Computed values

crystal & symmetry & case & theory & remark & result & observed \\
\hline
Pb2Sn2SSe3 & Pmm2 & +1.5% uniaxial strain along [010] & DFT-PBEsol & - & cell volume per atom 27.0 A^3/atom & - \\
Ag$_{6}$Au$_{2}$Se$_{3}$Te & R3, rhombohedral & - & PET-OMat-S (machine-learned potential) & - & B$_{0}$ 46 GPa & - \\
Fe3Ge & Fm-3m & +2.4% uniaxial strain along [111], other dimensions held & WC & - & magnetic moment per atom 1.58 Bohr magnetons per atom & unstrained Fe3Ge (Fm-3m): saturation moment per atom 1.323 μB (saturation magnetisation) \\
MoN$_{2}$ & P$\bar{6}$m2, hexagonal & +1.5% biaxial strain in the (0001) plane & PBEsol on HSE06 bands with spin–orbit coupling & - & orientation-averaged electron mobility at 300 K 892.5 cm²/Vs; mean mobility of electrons parallel to the strained plane at T = 300 K 1062 cm²/Vs; mobility of electrons along the normal to the strained plane at T = 300 K 553.1 cm²/Vs; direction-averaged hole drift mobility at 300 K 2479 cm²/Vs; mean μ$_{p}$ within the strained plane at T = 300 K 1697 cm²/Vs; hole mobility perpendicular to the strained plane at 300 K 4042 cm²/Vs & - \\
β-W & - & -1.5% biaxial strain in the (001) plane & mBEEF & - & density of states within about 0.2 eV of the Fermi energy 0.302 states/eV per atom; energy relative to the unstrained structure 17.34 meV per atom; mean in-plane stress σ$_{∥}$ (positive = tensile) -11.86 GPa & - \\
BaCaSi$_{4}$ & I$\bar{4}$m2, tetragonal & - & DFT (r2SCAN) & - & density of states within about 0.2 eV of the Fermi energy 0.294 states/eV per atom; directionally averaged bare plasma frequency 3.439 eV; free-carrier plasma energy in the ab plane 3.772 eV; c-axis unscreened plasma energy 2.649 eV; (ρλ)_avg over directions 25.89 10⁻¹⁶ Ω m²; product of resistivity and electron mean free path in the ab plane 22.04 10⁻¹⁶ Ω m² & - \\
NaPt$_{2}$Se$_{3}$ & R$\bar{3}$m, rhombohedral & - & DFT (r2SCAN) & - & cell volume per atom 23.1 A^3/atom & - \\
AuKTe$_{2}$ & P4/mbm, tetragonal & - & DFT-PBEsol & doubtful & harmonic mean of the directional hole effective masses 1.094 m_e & - \\
BCTa$_{2}$ & P$\bar{3}$m1, trigonal & on the lattice of Ta2CN & DFT-PBEsol & - & mean nearest-neighbour (NN) spacing 2.223 Å; average distance from the B site to its 6 nearest neighbors 2.274 Å & - \\
AgS$_{2}$Sc & P$\bar{4}$2$_{1}$m, tetragonal & - & DFT (LDA) & without LO-TO splitting & highest Γ-point phonon frequency 320 cm⁻¹ & - \\
AlSb2O4Br & P4/mmm & - & vdW-DF & - & calculated E$_{g}$ 1.54 eV & - \\
Al$_{3}$CuRu$_{2}$ & Cmmm, orthorhombic & - & DFT (r2SCAN) & - & E$_{form}$ -0.67 eV/atom & - \\
HfZr2Ru3 & P4/mmm & -3% uniaxial strain along [001] & DFT-PBEsol & - & softest optical mode frequency at q = 0 (negative if unstable) 79.31 cm⁻¹ & - \\
Co$_{2}$PtTi & P4/mmm, tetragonal & - & r2SCAN+rVV10 & doubtful & magnetic moment per atom 0.46 Bohr magnetons per atom & - \\
WTlOBr4 & C2/m & +1.6% biaxial strain in the (100) plane, other dimensions held & r2SCAN+rVV10 & - & mean nearest-neighbour (NN) spacing 2.464 Å; shortest Tl–neighbor distance in the first coordination shell 3.339 Å; longest center-to-vertex distance in the Tl coordination polyhedron 3.422 Å & - \\
CsI$_{5}$STaTl & Imm2, orthorhombic & - & r2SCAN+rVV10+SOC & - & harmonic mean of the directional hole effective masses 0.777 m_e & - \\
AlN & R3m, rhombohedral & -0.8% uniaxial strain along [0001] & hybrid DFT (HSE06) & - & calculated E$_{g}$ 5.12 eV & unstrained AlN (adamantine, P63mc): band gap 6.2 eV (300 K) \\
Al$_{2}$InN$_{4}$Sc & R$\bar{3}$m, rhombohedral & - & DFT-PBEsol & - & total (electronic + ionic) dielectric constant 29.0 & - \\
AlGaSb$_{2}$ & R3m, rhombohedral & - & DFT-PBEsol & - & cell volume per atom 29.0 A^3/atom & - \\
AgCaLaSe$_{3}$ & P2$_{1}$/m, monoclinic & - & DFT-PBEsol & doubtful & ⟨ε$_{∞}$⟩ 8.125; mean κ$_{lat}$ (T = 300 K) 1.544 W/m-K; average lattice thermal conductivity of the isotopically pure crystal at 300 K 1.555 W/m-K; long-wavelength refractive index n$_{∞}$ averaged over polarisation directions 2.850 & - \\
AgF$_{4}$Na & I4/mcm, tetragonal & - & DFT (r2SCAN) & - & total (electronic + ionic) dielectric constant 5.2 & - \\
AsCo$_{5}$Mn & P4/mmm, tetragonal & - & MACE-MPA-0 (machine-learned potential) & - & elastic constant C$_{44}$ 100.8 GPa; Voigt-Reuss-Hill Poisson ratio ν$_{VRH}$ 0.307; longitudinal acoustic velocity (polycrystalline average) 5.359 km s⁻¹; polycrystalline transverse sound velocity 2.826 km s⁻¹; Debye temperature from elastic constants 411.1 K & - \\
ZnWSe4 & C2/c & - & r2SCAN+rVV10 & without LO-TO splitting & highest Γ-point phonon frequency 280 cm⁻¹ & - \\
La10CuAu & I4/mmm & - & DFT (r2SCAN) & - & calculated E$_{g}$ 0.00 eV & - \\